Task: estimate the r2SCAN meta-GGA result for SnCoAg2 [Fm-3m].
Answer: net moment 0.44 μB per atom

Q: What does GGA-PBEsol give for Au2NdGe2 [I4/mmm] (using the NdAu2Si2 cell parameters)?
A: The net moment is 0.68 μB per atom.

Task: estimate the r2SCAN meta-GGA result for CuRh [Pmma].
Answer: net moment 0.48 μB per atom

Q: What does r2SCAN meta-GGA give for wurtzite manganese telluride [P63mc] (at 3 GPa)?
A: The net moment is 2.50 μB per atom.

Task: estimate the r2SCAN meta-GGA result for NiNa2SiO4 [Pc].
Answer: net moment 0.25 μB per atom

Task: estimate the GGA-PBE result for Cr2CaSrO5 [Pmmm] (remark: not the ground state).
Answer: net moment 0.53 μB per atom

Task: estimate the GGA-PBEsol result for Ni2PbO3 [Cmmm].
Answer: net moment 0.10 μB per atom

Task: estimate the GGA-PBE result for FePd [Pm-3m] (remark: not the ground state).
Answer: net moment 1.72 μB per atom
Measurements on Fe0.5Pd0.5 (alloy, Fm-3m) find a saturation moment per atom of 1.604 μB.

Task: estimate the GGA-PBEsol result for L10 CoPt [P4/mmm].
Answer: net moment 1.14 μB per atom
Experimentally, CoPt (P4/mmm) has a net moment of 1.2 μB/atom.

Q: What does GGA-PBEsol give for NiPdFeMn [P4mm] (under +3.38% shear between [100] and [001])?
A: The net moment is 1.85 μB per atom.

Q: What does PBE+U give for NiLi2As2O7 [Imma]?
A: The net moment is 0.00 μB per atom.

Q: What does optB86b-vdW give for IrRhCo2 [Cm] (+1% uniaxial strain along [010])?
A: The net moment is 0.57 μB per atom.

Q: What does r2SCAN meta-GGA give for Ru2SrBaO6 [Pmma] (33% unlike-species pairs, Pmma ordering)?
A: The net moment is 0.40 μB per atom.

Q: What does GGA-PBEsol give for TiMnCo2 [Fm-3m]?
A: The net moment is 1.22 μB per atom.

Task: estimate the r2SCAN meta-GGA result for Ni2CoMnB2 [Fmm2].
Answer: net moment 0.76 μB per atom

Q: What does MS2 give for MnMgSeTe [Pmm2]?
A: The net moment is 0.00 μB per atom.

Q: What does PBE+U give for Na2InCrO4 [C2/m]?
A: The net moment is 0.38 μB per atom.

Task: estimate the GGA-PBEsol result for Mn2NiGaN [P4/mmm].
Answer: net moment 0.63 μB per atom

Task: estimate the r2SCAN meta-GGA result for thortveitite-type manganese pyrovanadate ((100) biaxial strain, ε = +3%).
Answer: net moment 0.91 μB per atom

Q: What does DFT-LDA give for CdMnTe2 [R3m] (at 0.5 GPa) (remark: not the ground state)?
A: The net moment is 1.25 μB per atom.

Q: What does DFT-LDA give for PdCo [R-3m] (at 6 GPa)?
A: The net moment is 1.07 μB per atom.
Experimentally, PdCo (phase not stated) at ambient pressure has a saturation moment per atom of 1.16 μB.

Q: What does PBE+U give for VPbGe2O7 [Ama2]?
A: The net moment is 0.09 μB per atom.

Task: estimate the GGA-PBE result for Ti4NiCu3Al4 [Pm].
Answer: net moment 0.35 μB per atom

Task: estimate the r2SCAN meta-GGA result for BaMn2Bi2 [I4/mmm].
Answer: net moment 0.00 μB per atom